* Ca<sub>4</sub>Cu<sub>2</sub>SbAsBi<sub>2</sub> in No. 8: LDA density of states within about 0.2 eV of the Fermi energy 0.473 states/eV per atom
* Sn<sub>2</sub>PbSi in No. 156: PBEsol bulk modulus B 44 GPa
* Mg<sub>2</sub>LaZnP<sub>3</sub> in No. 194: BEEF-vdW formation energy -0.87 eV per atom
* Mg<sub>2</sub>Sc<sub>2</sub>MoWO<sub>8</sub> in No. 12, ε_[010] = -0.75%, uniaxial: vdW-DF2 (remark: not the ground state; doubtful: the run may have ended in a false, metastable or unconverged electronic or spin state) magnetic moment 0.01 μB per atom
* TaW2CN2 in Cm: SevenNet-0 (machine-learned potential) formation energy -0.38 eV per atom
* Mo2Zn in P-3m1: MS2 density of states within about 0.2 eV of the Fermi energy 0.363 states/eV per atom, Fermi-surface average of v<sub>F</sub> 5.871 10⁵ m/s
* Ga<sub>2</sub>PAs in No. 31: r2SCAN formation energy -0.49 eV per atom
* NbTi<sub>3</sub>Ge<sub>2</sub> in No. 107: PBEsol softest optical mode frequency at q = 0 (negative if unstable) 115.0 cm^-1
* Sr<sub>2</sub>ScNbO<sub>6</sub> in No. 148: HSE06 (remark: without LO-TO splitting) highest Γ-point phonon frequency 836 cm^-1
* In2HfO5 in Cmcm: PBEsol static relative permittivity 13.3
* AgTl2GaF6 in P-3m1: PBEsol (remark: without LO-TO splitting) highest Γ-point phonon frequency 486 cm^-1
* In<sub>3</sub>GaP<sub>2</sub>Sb<sub>2</sub> in No. 8: MACE-MPA-0 (machine-learned potential) (remark: without LO-TO splitting) highest Γ-point phonon frequency 306 cm^-1
* BaAuNiGa in No. 160: MACE-MPA-0 (machine-learned potential) G<sub>H</sub> 10.06 GPa, Young's modulus (Voigt–Reuss–Hill average) 28.32 GPa, C<sub>11</sub> 87.90 GPa, C<sub>12</sub> 74.95 GPa, C<sub>13</sub> 23.42 GPa, C<sub>33</sub> 68.17 GPa
* NaLi3Sn2O6 in P1: MS0 (remark: doubtful: it includes the strain energy of another functional's geometry) formation energy -1.93 eV per atom
* 4H-ZnS: B1WC calculated direct band gap 3.247 eV; vs experiment: band gap = 3.85 eV (4H)
* NaLiIn<sub>2</sub>Se<sub>4</sub> in No. 82: r2SCAN calculated direct band gap 2.045 eV
* Hf<sub>2</sub>Zr<sub>4</sub>Ga<sub>3</sub>N<sub>3</sub> in No. 1: GAM mean atomic volume 16.1 Å³/atom
* CsRbK<sub>2</sub>S<sub>2</sub> in No. 99: r2SCAN highest Γ-point phonon frequency of the simulation cell 192.8 cm^-1
* Hg<sub>4</sub>Se<sub>3</sub>Te in No. 166: HSE06 formation energy -0.09 eV per atom
* Ca<sub>2</sub>Pt<sub>3</sub>Au<sub>3</sub>Al<sub>4</sub> in No. 65: LDA (remark: doubtful: it includes the strain energy of another functional's geometry) ΔH<sub>mix</sub> relative to CaPt<sub>3</sub>Al<sub>2</sub> (P6/mmm) and CaAu<sub>3</sub>Al<sub>2</sub> (P6/mmm) 22.52 meV atom⁻¹
* Hg5S2Se2Te in R3m: LDA mean atomic volume 27.8 Å³/atom
* rhombohedral BaBiO<sub>3</sub>, ε_[0001] = -1.6%, uniaxial: PBEsol mean atomic volume 16.3 Å³/atom; vs experiment: unstrained BaBiO3 (R-3): volume = 16.52 Å³/atom (diffraction)
* Y<sub>4</sub>AuZn in No. 123: HSE06 C<sub>33</sub> 89.39 GPa, C<sub>44</sub> 38.61 GPa, ν<sub>H</sub> 0.238, longitudinal sound velocity v<sub>l</sub> (polycrystalline) 4.067 km/s, shear sound speed (polycrystalline) 2.384 km/s, Debye temperature derived from elastic moduli 261.4 K
* ScInAlN3 in P3m1: vdW-DF-cx (remark: doubtful) hole effective mass m<sub>h</sub>* harmonically averaged over directions 0.688 m0